Calculated properties

Formula  Symmetry  Case  Method  Remark  Result  experiment
Mg$_3$Al$_2$SnO$_8$  Cm  -  MACE-MPA-0 (machine-learned potential)  -  cell volume per atom 11.0 Å³/atom  -
YSc$_3$Al$_3$N$_7$  R3m  -  WC  -  computed bandgap energy 0.21 eV  -
wurtzite GaAs  -  -  GFN1-xTB (tight binding)  without LO-TO splitting  highest phonon wavenumber at q = 0 (without LO–TO splitting) 216 cm⁻¹  GaAs (P63mc): highest zone-centre phonon = 267 cm⁻¹ (nanostructure, Raman scattering at room temperature)
BaSrRuSnO₆  I4̄, #82  -  MACE-MPA-0 (machine-learned potential)  -  cell volume per atom 13.8 Å³/atom  -
Sr3MgPtO6  R-3c  -1.6% uniaxial strain along [1-100]  revPBE  doubtful  average electron effective mass 3.72 m₀  -
NiAs-type BaO  P63/mmc  -  PBE+D3(BJ)  -  enthalpy of formation -2.57 eV per atom  BaO (Fm-3m): formation enthalpy = -133.4 kcal/mol (heat of oxidation per mole of metal)
SmB5P  P4mm  +3.6% uniaxial strain along [001]  PBE  -  cell volume per atom 11.9 Å³/atom  -
La2ScInO6  P21/c  +1.2% biaxial strain in the (001) plane  HSEsol  -  computed minimum direct energy gap 5.969 eV  -